We ran PBEsol on MgHgZnTe3 in Imm2 (+1% uniaxial strain along [010]) and found that its E_strained − E_unstrained is 0.409 meV atom⁻¹, its uniaxial stress (+ tensile, − compressive) is 0.439 GPa and its hole effective mass (harmonic mean over directions) is 0.157 m₀.

When perovskite BaZrS3 in Pnma, #62 (+3% biaxial strain in the (100) plane) is calculated with HSE06@PBE, the theoretical E_gap is 1.71 eV. Experimentally, unstrained BaZrS3 (distorted perovskite, Pnma) has a band gap of 1.81 eV (ceramic, 300 K, photoluminescence).

We ran PBE on alpha-CsCl (-1.5% biaxial strain in the (001) plane) and found that its average ε_∞ is 2.788, its directionally averaged long-wavelength refractive index is 1.670 and its birefringence Δn (n_e − n_o) is 0.004. Experimentally, unstrained CsCl (Pm-3m) has an electronic permittivity of 2.6 (square of refractive index). Experimentally, unstrained CsCl (cubic, Pm-3m) has a refractive index of 1.62 (single crystal, at 2000 nm, 298 K).

We ran PBEsol on YSc2InN4 in R-3m, #166 (-3.6% uniaxial strain along [0001], other dimensions held) and found that its min. optical phonon freq. at Γ (imag. as negative) is 108.7 cm^-1, its average ε_∞ is 10.13 and its directionally averaged long-wavelength refractive index is 3.183.

When WO3 in Pm-3m, #221 is calculated with PET-OMat-S (machine-learned potential) (remark: doubtful), the ΔE (vs. P4/nmm phase) is 0.29 meV atom⁻¹.

When ZrSnSi8C10 in R3m, #160 is calculated with GFN1-xTB (tight binding), the hole effective mass (harmonic mean over directions) is 1.214 m₀.

When InGaO3 in R3c, #161 (-1% biaxial strain in the (10-10) plane) is calculated with PBEsol (remark: doubtful), the hole effective mass (harmonic mean over directions) is 1.528 m₀.

When InSn2N in P63/mmc is calculated with PET-OMAD-S (machine-learned potential), the min. optical phonon freq. at Γ (imag. as negative) is 18.02 cm^-1.

When BaSrTi2O6 in P4/mmm, #123 is calculated with PBE (remark: doubtful), the formation energy is -3.11 eV/atom.

When Pb2TiSnO6 in Pmm2, #25 (+0.5% biaxial strain in the (010) plane) is calculated with PBE, the average electron effective mass is 0.62 m₀.

When SnSiO4 in C2, #5 (at 4 GPa) is calculated with PBEsol, the distance from oxygen to the furthest atom in its first coordination sphere is 1.900 angstrom and the volumetric change is -16.60 %.

We ran PET-OMat-S (machine-learned potential) on LiRhAl2 in Fm-3m, #225 and found that its K_0 is 118 GPa.

We ran PBEsol on Suzuki phase Li6MgBr8 and found that its V/N is 21.2 Å³ per atom.

When TiTa2NbO8 in Immm, #71 (+3% uniaxial strain along [100]) is calculated with r2SCAN, the V/N is 11.6 Å³ per atom.

When Sr3HfTiO7 in I4mm, #107 is calculated with MACE-MPA-0 (machine-learned potential), the V/N is 14.2 Å³ per atom.

When Bi3SbSeTe5 in Pm, #6 (-2.4% uniaxial strain along [100]) is calculated with PBE+D3(BJ) (remark: doubtful: the gap is so narrow that the bands may be inverted), the average electron effective mass is 0.14 m₀.